DFT results

When FeAs (Pnma) is measured, the band gap is 0 eV (metallic, no gap). MnP-type FeAs [Pnma] was studied in GGA-PBE, where its theoretical VBM–CBM gap equals 0.0 eV. Within HSE, LaLu2O3F3 [Cm, no. 8] is found to have an E_f of -3.9 eV/atom. GdAl2C [R-3m, no. 166] was studied in r²SCAN, where its mass density equals 4.94 g/cm3, its decomposition energy ΔEd (compound minus competing phases) equals 541 meV/atom, its cohesive energy per atom equals 4.63 eV/atom and its D(EF) equals 0.24 per eV per atom. Within r²SCAN, Ti2B2C [R-3m] is found to have a volume of 9 Å3/atom. When MgSiO3 (Pnma) is measured, the formation enthalpy is -1445.1 kJ/mol (perovskite, 298.15 K). orthorhombic MgSiO3 perovskite was studied in r2SCAN0, where its E_f equals -2.9 eV/atom. Experimentally, TaS2 (hexagonal, P63/mmc) has a density of 6.86 g/cm³. Experimentally, TaS2 (phase not stated) has a cohesive energy of 5.87 eV per atom. Within GGA-PBE, TaS2 [P63/mmc] (no spin) is found to have a mass density of 6.01 g/cm3, a cohesive energy per atom of 5.82 eV/atom and a D(EF) of 0.81 per eV per atom. CaThF6 [P-6m2, no. 187] was studied in HSE, where its theoretical VBM–CBM gap equals 7.8 eV. Within r²SCAN, BaSiB2O6 [P3_2, no. 145] is found to have a mass density of 4.39 g/cm3 and a cohesive energy per atom of 6.51 eV/atom. Within r²SCAN, ScTiN2 [R-3m] is found to have a theoretical VBM–CBM gap of 0.0 eV. Within r2SCANh, NaAs3O4Cl2 [P1] is found to have a volume of 21 Å3/atom. Within r2SCAN+rVV10, MnFeRhCl6 [Pnn2] is found to have a mass density of 3.80 g/cm3 and a cohesive energy per atom of 3.59 eV/atom. Ni2SnF6 [P-31m, no. 162] was studied in r2SCAN+rVV10, where its theoretical smallest direct gap equals 2.81 eV.